PBE run on orthorhombic TiSrO₃ (space group Amm2, No. 38), lattice parameters set to BaTiO₃ values finished: directionally averaged hole effective mass (harmonic mean) = 1.373 m_0
PBE+D3(BJ) run on rhombohedral ReSSe (space group R3m, No. 160) finished: mean atomic volume = 18 Å³/atom
rSCAN run on trigonal AgKBr₂ (space group P3̄m1, No. 164) finished: electron effective mass = 0.32 m_0
PBEsol run on TiO2-II (space group Pbcn) finished: mean atomic volume = 10 Å³/atom; vs observed: TiO2 (P42/mnm): volume 10.39 Å³/atom (300 K, diffraction)
MACE-MPA-0 (machine-learned potential) run on tetragonal Al₂CoIr (space group P4/mmm, No. 123), uniaxial strain ∥ [110]: +1% finished: mean atomic volume = 13 Å³/atom
r²SCAN run on monoclinic Al₂InAsP₂ (space group Cm, No. 8) finished: P-site bond length averaged over the 4 nearest neighbours = 2.441 angstrom
LDA run on tetragonal AlTi₅I₂ (space group I4/mmm, No. 139) finished: mean atomic volume = 21 Å³/atom
PBEsol run on hexagonal WSiC₂ (space group P6₃mc, No. 186), -1% isotropic strain within the (112̄0) plane finished: mean atomic volume = 11 Å³/atom
PBE run on tetragonal CuBO₂ (space group I4̄2d, No. 122) finished: crystal density = 5.339 g/cm3, average nearest-neighbor distance = 1.662 angstrom, a-axis length = 4.370 angstrom, cell length c = 6.929 angstrom, Cu-site bond length averaged over the 4 nearest neighbours = 2.137 angstrom
LAK run on trigonal MoHfCaO₆ (space group P312, No. 149) finished: electron effective mass = 1.84 m_0
PBE+D3 run on tetragonal PbSiC₂ (space group P4̄m2, No. 115) finished: mean atomic volume = 14 Å³/atom
PBEsol run on tetragonal Ga₂PAs (space group P4̄m2, No. 115), -0.5% isotropic strain within the (100) plane finished: mean atomic volume = 21 Å³/atom
PBEsol run on monoclinic Fe₄SrKAs₄ (space group C2/m, No. 12), uniaxial strain ∥ [001]: +1% finished: mean atomic volume = 18 Å³/atom
PBEsol run on tetragonal SnTiSr₂O₆ (space group I4/m, No. 87), uniaxial strain ∥ [001]: +0.75% finished: a-axis length = 5.572 angstrom, cell length c = 8.090 angstrom, crystal density = 5.788 g/cm3, average nearest-neighbor distance = 2.094 angstrom, d_min(Ti–first shell) = 1.950 angstrom, maximum distance from Ti to its first-shell neighbors = 1.974 angstrom
optB88-vdW run on rhombohedral Bi₂SSeTe (space group R3m, No. 160) finished: mean atomic volume = 31 Å³/atom
PBEsol run on CaCo2Ge2 (space group I4/mmm), on the lattice of YCo2Ge2 finished: electronic DOS in a window of about ±0.2 eV centered on the Fermi energy = 0.455 states/eV per atom, orientationally averaged unscreened plasma frequency = 3.857 eV, intraband plasma frequency ωp (E ∥ ab) = 3.443 eV, c-axis Drude plasma frequency = 4.574 eV, ρ0λ averaged over transport directions = 15.89 10⁻¹⁶ Ω m², ρλ figure of merit for basal-plane transport = 17.84 10⁻¹⁶ Ω m²
PBE run on tetragonal SnGeSi₆ (space group P4̄2m, No. 111), uniaxial strain ∥ [110]: +1.5% (remark: without LO-TO splitting) finished: highest phonon wavenumber at q = 0 (without LO–TO splitting) = 457 cm-1
PET-OMat-S (machine-learned potential) run on rhombohedral AlGaPt (space group R3̄m, No. 166) (remark: without LO-TO splitting) finished: highest phonon wavenumber at q = 0 (without LO–TO splitting) = 272 cm-1
GW (G₀W₀@PBE) run on tetragonal ZrO₂, ε_biax = -4.5% in the (100) plane, all other strains zero finished: calculated bandgap energy = 5.5 eV; vs observed: unstrained ZrO2 (tetragonal, P42/nmc): band gap 5.8 eV
WC run on hexagonal WO₃ (space group P6/mmm, No. 191) finished: total energy with respect to the P4/nmm structure = 16.00 meV/atom
MACE-MPA-0 (machine-learned potential) run on tetragonal AlTlIn₂Sb₄ (space group P4̄m2, No. 115) finished: lowest zone-center optical phonon frequency (negative if imaginary) = 31.41 cm-1
Stillinger-Weber (force field) run on HgZn5S6 (space group P3m1) (remark: without LO-TO splitting) finished: highest phonon wavenumber at q = 0 (without LO–TO splitting) = 465 cm-1
AM05 run on spinel Zn₂SiO₄ (remark: doubtful: it includes the strain energy of another functional's geometry) finished: total energy with respect to the Pbam structure = -30.09 meV/atom
PBE run on MgCd2ZnTe4 (space group Cm), -0.5% uniaxial strain along [001] finished: electron effective mass = 0.09 m_0
r²SCAN run on α-Ti (space group P6₃/mmc, No. 194), -2.4% isotropic strain within the (0001) plane finished: lowest zone-center optical phonon frequency (negative if imaginary) = 140.6 cm-1
SevenNet-0 (machine-learned potential) run on Fe4Co3Ni (space group Cmmm), -0.75% uniaxial strain along [010] (remark: doubtful: it relaxed to a cell whose proportions differ from the given one's by over 8%) finished: mean atomic volume = 12 Å³/atom
PBEsol run on monoclinic NbTaO₅ (space group Pm, No. 6), +1.2% isotropic strain within the (001) plane finished: a-axis length = 3.884 angstrom, b-axis length = 3.898 angstrom, cell length c = 6.744 angstrom, crystal density = 6.006 g/cm3, average nearest-neighbor distance = 1.938 angstrom, d_min(Ta–first shell) = 1.927 angstrom
PBEsol run on C14 HfAl2 (space group P63/mmc), -0.8% biaxial strain in the (0001) plane finished: ε⊥ (normal to the (0001) plane) = 0.422 %
PBE0 run on Sc3InN4 (space group C2/m), C2/m order with 46% unlike pairs finished: calculated bandgap energy = 2.9 eV
MACE-MPA-0 (machine-learned potential) run on monoclinic NiCoIr₂Si₄ (space group Pm, No. 6) finished: E_f = -0.6 eV atom⁻¹
r²SCAN run on cubic CdMg₃O₄ (space group Pm3̄m, No. 221), -1.5% isotropic strain within the (111) plane finished: calculated Eg^dir = 3.995 eV
LDA run on cubic Cr₄InAuSe₈ (space group F4̄3m, No. 216) finished: magnetic moment = 0.8 μB/atom